First-principles data

GGA-PBEsol predicts that Al1 Cu1 (110) (space group No. 123) (11.8-Å-thick slab) has a vacuum work function of 4.5 eV. r²SCAN gives the (110) surface of Fe2CoNiB2 (space group Fmm2) (3.6 Å film) a vacuum work function of 4.4 eV. GGA-PBE predicts that S1 Ti1 (112̄0) (space group No. 187) (8.2-Å-thick slab) has a vacuum work function of 3.7 eV. LDA gives the (100) surface of TiNiAl2 (space group I4/mmm) (4.3 Å film) a vacuum work function of 4.4 eV. GGA-PBEsol gives the (111) surface of L12 HfAl3 (space group Pm-3m) (21.1 Å film) a vacuum work function of 4.4 eV. GGA-PBEsol predicts that Heusler VFe₂Al (110) (6.0-Å-thick slab) (remark: doubtful) has a vacuum work function of 4.8 eV. r²SCAN gives the (111) surface of VPt3 (space group Pm-3m) (9.0 Å film) (remark: doubtful) a vacuum work function of 5.2 eV. GGA-PBE predicts that the (001) surface of rock-salt HfC (space group Fm-3m) (7.0 Å film) has a vacuum work function of 3.9 eV. Experiment gives HfC (Fm-3m) a work function of 3.3 eV (approximate value). GGA-PBEsol predicts that Cu2 Ni1 (110) (space group No. 12) (9.9-Å-thick slab) has a vacuum work function of 4.6 eV. r²SCAN gives As1 Ga1 Sc2 Ta2 (110) (space group No. 22) (9.1-Å-thick slab) a vacuum work function of 3.7 eV. r²SCAN gives a silicon atom occupying an antimony lattice site (3-fold site) in a sheet of Bi2 S3 Sb2 Se1 Te2 (dopant: Si, 12.5%) a vacuum work function of 4.7 eV. GGA-PBEsol predicts that Ni1 Ti2 (111) (space group No. 225) (6.7-Å-thick slab) has a vacuum work function of 3.0 eV. revPBE predicts that a two-dimensional structure of S2 Te6 Ti3 W1 (remark: doubtful) has a vacuum work function of 4.8 eV. LDA predicts that Al (111) (7.0-Å-thick slab) has a vacuum work function of 4.0 eV. Experiment gives it a work function of 4.24 eV (fcc, (111) face). LDA predicts that a two-dimensional structure of As1 Cd2 I1 (space group No. 156) (thickness of 2 layers) (remark: doubtful) has a vacuum work function of 4.3 eV. GGA-PBEsol gives N2 Ta1 Ti2 W1 (110) (space group No. 99) (8.6-Å-thick slab) a vacuum work function of 3.8 eV. revPBE gives C1 Ge3 (112̄0) (space group No. 187) (5.5-Å-thick slab) a vacuum work function of 4.4 eV. LDA predicts that the (11-20) surface of Pb2SSe (space group R-3m) (6.5 Å film) has a vacuum work function of 4.6 eV. r²SCAN gives the (001) surface of TiNbN2 (space group I41/amd) (8.6 Å film) a vacuum work function of 2.8 eV. optB88-vdW gives the (001) surface of β-Ag2Te (space group P21/c) (11.4 Å film) a vacuum work function of 4.4 eV. LDA gives Ba1 Si2 (112̄0) (space group No. 191) (4.1-Å-thick slab) a vacuum work function of 3.5 eV. GGA-PBEsol predicts that MnP-type NiGe (010) (8.7-Å-thick slab) has a vacuum work function of 4.7 eV. GGA-PBE predicts that Co1 Si1 V1 (100) (space group No. 62) (11.8-Å-thick slab) has a vacuum work function of 4.8 eV. optB88-vdW gives hexagonal MoP (112̄0) (9.7-Å-thick slab) a vacuum work function of 4.8 eV. GGA-PBEsol gives Ta1 Ti1 (010) (space group No. 65) (18.6-Å-thick slab) a vacuum work function of 4.1 eV. PBE+rVV10L predicts that Bi substituting for Zr in a sheet of ZrSe2 (1 in 12) has a vacuum work function of 6.1 eV. PW91 predicts that a (001) film of WSi2 (about 12 Å thick) has a vacuum work function of 4.5 eV. r²SCAN predicts that the (010) surface of PdNiGeSi (space group Pmn21) (10.9 Å film) has a vacuum work function of 4.7 eV. GGA-PBE predicts that Al1 Ir1 (112̄0) (space group No. 166) (5.6-Å-thick slab) has a vacuum work function of 4.6 eV. r²SCAN gives Ge1 Ni2 Si1 (010) (space group No. 26) (11.5-Å-thick slab) a vacuum work function of 4.4 eV. RPBE gives eta-AuSn₄ (001) (space group No. 68) (13.0-Å-thick slab) a vacuum work function of 4.1 eV. GGA-PBEsol gives rutile VO₂ (100) (6.8-Å-thick slab) a vacuum work function of 5.7 eV. When VO2 (P21/c) is measured, the work function is 4.81 eV.